Calculated properties

HSE06+D3 gives Mg₂CdSn₃O₆ (Cm, #8) ([100], [010] shear strain component = +6.75%) a mean electron effective mass of 0.29 m_e.

PET-OMat-S (machine-learned potential) predicts that PdPtIn3 (P2/m) has a volume of 20.8 Å³/atom.

When Zn2GeO4 (R-3) at ambient pressure is measured, the density is 4.823 g/cm³. hybrid DFT (HSE06) gives Zn2GeO4 (I-42d) (at 2.5 GPa) a lattice constant a of 7.108 Å, a lattice constant c of 6.656 Å, a density of 5.282 g/cm³, a mean distance to the nearest neighbour of 1.811 Å and a mean distance from the Ge site to its 4 nearest neighbours of 1.751 Å.

PBEsol+U predicts that Cd₃HgS₃Se (Amm2, #38) has a volume of 25.8 Å³/atom.

mBJ gives SrBi₂O₆ (P3̄1m, #162) (+3% [112̄0] uniaxial strain) a median energy of the optical transitions of 7.770 eV.

DFT (PBEsol) predicts that MnAgGa2 (P4/mmm) has a density of 8.683 g/cm³, a mean distance to the nearest neighbour of 2.616 Å, a lattice constant a of 2.723 Å, a lattice constant c of 7.795 Å and a mean distance from the Ag site to its 12 nearest neighbours of 2.846 Å.

In the lab, LiTaO3 (R3c) shows a volume of 10.57 Å³/atom (293 K, diffraction). DFT (PBEsol) predicts that lithium tantalate (Pnma, #62) has a volume of 10.2 Å³/atom.

MACE-MPA-0 (machine-learned potential) gives Nb₂MoTe₆ (C2/m, #12) (remark: doubtful: it includes the strain energy of another functional's geometry) a formation energy of -0.41 eV/atom.

DFT (LDA) gives Tl₂SeCl₄Br₂ (I4/mmm, #139) (ε_biax = +1.5% in the (001) plane) a mean electron effective mass of 0.55 m_e.

In the lab, unstrained AuIn2 (Fm-3m) shows a density of 10.3 g/cm³. DFT (r2SCAN) predicts that AuIn₂ (Pnma, #62) (ε_biax = +1.6% in the (100) plane) has a lattice constant a of 7.352 Å, a lattice constant b of 4.241 Å, a lattice constant c of 8.756 Å, a density of 10.38 g/cm³, a mean distance to the nearest neighbour of 2.855 Å and a shortest distance from In to its first shell of neighbours of 2.777 Å.

hybrid DFT (HSE06) gives Pd3Zn (Cmmm) a density of states within about 0.2 eV of the Fermi level of 0.507 states/eV per atom and a mean Fermi velocity of 5.583 10⁵ m/s.

PET-OMat-S (machine-learned potential) gives PdCoAuIn (Pmmm, #47) a lowest optical phonon at the zone centre (negative if imaginary) of 69.83 cm⁻¹.